Crystal; Symmetry; System; Method; Remark; Result; expt.
GeSc₂Se₂Te₂; -; nanosheet; rev-vdW-DF2; doubtful; vacuum work function 5.26 eV; -
Co2GeSi; P4/mmm; -; PET-OMat-S (machine-learned potential); -; formation enthalpy -0.23 eV/atom; -
zirconium molybdenum iron silicide ZrMo₃Fe₃Si₆; Cmm2; -; SevenNet-0 (machine-learned potential); not the ground state; average volume per atom 14.3 Å³/atom; -
molybdenum tin sulfide MoSn₃S₈; R3̄m; -; PBE; -; average volume per atom 24.0 Å³/atom; -
intermetallic Pt₃Hg₃ZnSn; Pmm2; -; PET-OMat-S (machine-learned potential); -; average volume per atom 19.4 Å³/atom; -
yttrium scandium gallium nitride Y₂ScGaN₄; R3̄m; -1.5% uniaxial strain along [1-100]; SevenNet-0+D3(BJ) (machine-learned potential); -; average volume per atom 12.3 Å³/atom; -
Cd₂B₂O₅; P1̄; -; PBE; -; average volume per atom 12.3 Å³/atom; volume 11.68 Å³/atom (293 K, diffraction)
spinel Y₂CdS₄; -; -; r2SCAN+D3(BJ)-ATM; -; calculated Eg^dir 1.567 eV; -
tetragonal CaWO₄; -; -2% biaxial strain in the (001) plane; PBE; -; calculated energy band gap 4.14 eV; -
intermetallic Ta₄Co₆RhCu; Cm; -; PBEsol; -; net spin moment 0.18 μ_B/atom; -
α-MoB₂; P6/mmm; -; PET-OMat-S (machine-learned potential); -; average volume per atom 8.8 Å³/atom; volume 8.27 Å³/atom (diffraction)
InGaPSb; R3m; at 3 GPa; HSE06@PBE; -; calculated Eg^dir 0.827 eV; -
rock-salt PbSe; Fm3̄m; -; PET-OMat-S (machine-learned potential); -; average volume per atom 30.0 Å³/atom; volume 28.67 Å³/atom (298 K, diffraction)
Ga₄Al₄As₇Sb; Pm; -; PBEsol; -; electron band mass 0.05 m₀; -
Ga₆N₅P; P3m1; -; PET-OMat-S (machine-learned potential); -; softest optical mode frequency at q = 0 (negative if unstable) 60.96 cm⁻¹; -
aluminum scandium indium nitride AlSc₂InN₄; I4/mmm; -; PBE; -; average volume per atom 11.3 Å³/atom; -